DFT results

With r2SCAN, we obtain for cubic CoSe2 (Pa-3) a volume of 17.0 Å³/atom. In experiments on it, the volume is 16.76 Å³/atom (diffraction).
With HSE06+D3, we obtain for AgBiSeBr2 (C2/m) a volume of 26.8 Å³/atom.
With r²SCAN+D4, we obtain for MoLi3Br6 (R3m, rhombohedral) a volume of 25.6 Å³/atom.
Calculations on TaLiSe2 (R3m, rhombohedral) with r2SCAN yield a volume of 18.1 Å³/atom.
With PBE, we obtain for PdPt2Si (Pnma, orthorhombic) a volume of 15.0 Å³/atom.
With r2SCAN, we obtain for cubic Ag2O (Pn-3m, cubic) a volume of 17.9 Å³/atom. Experimentally, it has a volume of 17.98 Å³/atom (diffraction).
With r2SCAN, we obtain for NaNiMn2O6 (Cmcm) a volume of 11.9 Å³/atom.
With HSE06, we obtain for Mo2ScCsO8 (P-3m1, trigonal) a volume of 20.4 Å³/atom.
With r2SCAN, we obtain for IrLi7 (Fm-3m, cubic) a volume of 14.9 Å³/atom.
Calculations on BaSe11O23 (Pc, monoclinic) with r²SCAN+rVV10 yield a volume of 15.1 Å³/atom.
With PBE, we obtain for Ga2BaO4 (P6_322, hexagonal) a volume of 16.5 Å³/atom.
With r2SCAN, we obtain for RhZnIO6 (P312, trigonal) a volume of 11.2 Å³/atom.
Calculations on VCuRb2S4 (C2, monoclinic) with r²SCAN+rVV10 yield a volume of 25.3 Å³/atom. Experiment gives VCuRb2S4 (Fddd) a volume of 26.55 Å³/atom (293 K, diffraction).
With r²SCAN+U, we obtain for GaIn2NiO6 (Amm2, orthorhombic) a volume of 11.4 Å³/atom.
With PBE, we obtain for heazlewoodite (Ni3S2) a volume of 13.5 Å³/atom. Experimentally, it has a volume of 13.50 Å³/atom (diffraction).
Calculations on WTaGeC (P6_3mc, hexagonal) with r2SCAN yield a volume of 13.7 Å³/atom.
With r²SCAN+D4, we obtain for C2NCl3 (R3m, rhombohedral) a volume of 22.2 Å³/atom.
Calculations on NiKO2 (P2/m, monoclinic) with r²SCAN+rVV10 yield a volume of 12.0 Å³/atom.
Calculations on TcTa3Ti (I4mm, tetragonal) with r²SCAN+rVV10 yield a volume of 16.8 Å³/atom.
With r²SCAN+U, we obtain for Co2KF6 (Cm, monoclinic) a volume of 13.9 Å³/atom.
Calculations on Ni2GdGe2 (I4/mmm, tetragonal) with r2SCAN yield a volume of 16.1 Å³/atom.
With r2SCAN, we obtain for BaWO4 (I-42m) a volume of 18.8 Å³/atom.
Calculations on Gd3UN4 (I4/mmm) with r2SCAN yield a volume of 15.1 Å³/atom.
With PBE, we obtain for Zr2RbF9 (P321, trigonal) a volume of 21.7 Å³/atom.